Simulation summary

PBE predicts that Pd₂PtMnFe₄ [Pmmm] (m/n superlattice, m = 1, n = 1) has a net spin moment of 1.93 Bohr magnetons per atom.

r²SCAN gives CuAu-ordered Ga2SbAs [P-4m2] (1 + 1 superlattice) (remark: doubtful: the k-mesh, or the interpolation on it, may be too coarse) a Voigt–Reuss–Hill shear modulus of 39.80 GPa, a Young's modulus E in the Hill approximation of 98.16 GPa, a Voigt-Reuss-Hill Poisson ratio ν_VRH of 0.233, a H_V (empirical estimate) of 6.010 GPa, a polycrystalline longitudinal sound velocity of 4.592 km s⁻¹ and a S-wave velocity of the polycrystalline material of 2.709 km s⁻¹.

PET-MAD-S 1.6 (machine-learned potential) gives Zn₃Mg₃S₄Se₂ [R3] (m/n superlattice, m = 2, n = 2) a ΔE_f of -1.27 eV atom⁻¹.

PBE gives rock salt ScN an atomic volume of 11.5 Å³ per atom. Measurements on it find a volume of 11.39 Å³/atom (diffraction).

PBE+D3(BJ) gives a 2D form of SnS₂ an electron affinity of 5.19 eV.

vdW-DF-cx gives a sheet of MoS2 (two layers, turned 180°, S over Mo) an ionisation energy of 5.45 eV.

PBE+D3(BJ) predicts that a 2D form of ZrAsBr (remark: doubtful) has an electron affinity of 3.58 eV.

PBE predicts that bcc Ta has a density of states N(E) averaged over approximately E_F ± 0.4 eV of 1.315 states/eV per atom, a direction-averaged ω_p of 8.740 eV and an orientation-averaged ρλ product of 4.282 10⁻¹⁶ Ω m². Experimentally, it has a plasma energy of 6.2 eV.

PBEsol predicts that Ni₂PtRuGe₄ [Pm] has a mean separation ⟨d⟩ between germanium and its 6 closest neighbors of 2.481 angstrom.

LDA gives a 2D form of Ge₂SbBiSe₅ (two monolayers in the same orientation, selenium above antimony) (remark: doubtful) an electron affinity of 5.02 eV.

PBEsol predicts that Mn2FeCoPt2Ni2 [P4mm] (2 + 2 superlattice) has a density of 12.20 g cm⁻³, an average distance from each atom to its closest neighbor of 2.517 angstrom, a cell parameter a of 2.666 angstrom, a unit cell dimension c of 28.04 angstrom, a mean separation ⟨d⟩ between iron and its 12 closest neighbors of 2.596 angstrom and a mean separation ⟨d⟩ between cobalt and its 12 closest neighbors of 2.576 angstrom.

rVV10 gives a 2D form of GeBi₂SeTe₃ (remark: doubtful) an ionisation energy of 4.83 eV.